Simulation summary

Formula & Space group & Case & Functional & Remark & Result & expt. \\
\hline
Rh1 Ti5 & No. 63 & (201) surface plane & r2SCAN meta-GGA & - & surface energy 1.99 J/m² & - \\
B1 F3 Na2 O4 S1 & No. 2 & (100) surface plane & r2SCAN meta-GGA & - & ionization potential 7.26 eV & - \\
Ba1 Ge2 Mn2 & No. 139 & (001) surface plane & r2SCAN meta-GGA & - & surface energy 0.83 J/m² & - \\
O4 Pb1 Sn1 & No. 65 & - & r2SCAN0 & - & theoretical least direct gap 2.71 eV; density 8.54 g/cm³; energy above competing phases 15 meV/atom & - \\
RbDy2Ag3Te5 & Cmcm & - & r2SCAN+rVV10 & - & shear modulus 20 GPa; Young's modulus 50 GPa & - \\
Cu3Al & Pmmn & (102) surface & r2SCAN meta-GGA & - & surface energy 1.62 J/m² & - \\
schafarzikite-type NiSb₂O₄ & - & - & r2SCAN+U & - & largest atomic moment 1.70 μB; magnetisation 0.00 T; lead of parallel spins over the best other order -6 meV per magnetic atom & - \\
Ac1 Ir2 & No. 227 & - & r2SCAN meta-GGA & - & energy of formation -0.62 eV per atom & - \\
Ca3 P14 & No. 14 & - & r2SCAN meta-GGA & - & net moment 0.00 μB per atom & - \\
NbAg2 & P6/mmm & (11-22) surface & r2SCAN meta-GGA & - & surface energy 1.62 J/m² & - \\
Co1 Fe4 O8 Zn1 & No. 216 & - & r2SCAN+U & - & volume 10.8 Å³ per atom & - \\
Ni5 O6 & No. 12 & - & r2SCAN meta-GGA & - & net moment 0.00 μB per atom & - \\
Ag1 Eu1 F4 & No. 141 & (111) surface plane & r2SCAN meta-GGA & - & surface energy 0.55 J/m² & - \\
Al1 Gd1 Ge2 Zn1 & No. 156 & (0001) surface plane & GGA-PBEsol & - & surface energy 0.93 J/m² & - \\
Al3 Fe1 Lu2 & No. 166 & (01-15) surface plane & r2SCAN meta-GGA & - & surface energy 1.67 J/m² & - \\
B3 Fe1 Mn1 & No. 63 & - & PBEsol+DMFT at 600 K with a fixed double counting & - & magnetic ions' share of the states at the poorer edge of the gap by DMFT, taken as 0 if there is no gap or a wide band sets it 0.00 %; mean lasting moment of the Fe atoms by DMFT 0.96 μB & - \\
As1 Si1 & No. 160 & - & HSE06 hybrid DFT & - & theoretical least direct gap 2.58 eV & As1 Si1 (C2/m): band gap = 1.45 eV (powder, diffuse reflectance) \\
Ag1 Sb1 Te1 & No. 62 & - & HSE06 hybrid DFT & - & theoretical least direct gap 0.14 eV & - \\
alpha-quartz BeF₂ & - & - & r2SCAN meta-GGA & - & energy of formation -3.50 eV per atom & formation enthalpy = -1026.8 kJ/mol (quartz type, 298 K) \\
Co1 P3 & No. 204 & compare: elements & DFT-LDA & - & theoretical band gap in LDA 0.00 eV & optical gap = 0.45 eV (at an unstated temperature) \\
Ba8 Bi4 O17 & No. 8 & - & r2SCAN meta-GGA & - & volume 18.0 Å³ per atom & - \\
Ge1 Li2 Pb1 S4 & No. 121 & (101) surface plane & r2SCAN meta-GGA & may be polar & surface energy 0.83 J/m² & - \\
BaFeO3 & Pm-3m & - & GGA-PBEsol & - & volume 11.7 Å³ per atom & BaFeO3 (R3m): volume = 13.08 Å³/atom (293 K, diffraction) \\
CaVSi2O6 & C2/c & - & spin-polarised G0W0@HSE06 & - & margin from the conduction edge up to the lowest empty d level by G0W0 from HSE06 1.66 eV & - \\
Ba1 O6 Sn1 Te1 & No. 149 & - & HSE06 hybrid DFT & - & theoretical least direct gap 4.65 eV & - \\
Co1 Rh4 Si2 & No. 166 & - & r2SCAN meta-GGA & - & volume 13.5 Å³ per atom & - \\
Nb6 Ni1 Rh1 & No. 200 & - & r2SCAN meta-GGA & - & net moment 0.00 μB per atom & - \\
C4 Nb1 Zr3 & No. 166 & - & r2SCAN, at 300 K with vibrations & - & volume at 300 K with vibrations by r2SCAN 12.68 Å³ per atom & - \\
rhombohedral BiAlO₃ & - & - & r2SCAN meta-GGA & - & bulk modulus 133 GPa & - \\
Ca1 La1 Pt1 & No. 123 & - & r2SCAN meta-GGA & - & density 6.22 g/cm³; energy above competing phases 8 meV/atom; cohesive energy 4.78 eV/atom; states at Fermi level 0.69 per eV per atom & - \\
Bi1 Ga1 O4 & No. 65 & (331) surface plane & r2SCAN meta-GGA & - & surface energy 0.85 J/m² & - \\
FeCo3Ni3 & P63/m & - & r2SCAN meta-GGA & - & shear modulus 102 GPa; Young's modulus 265 GPa & - \\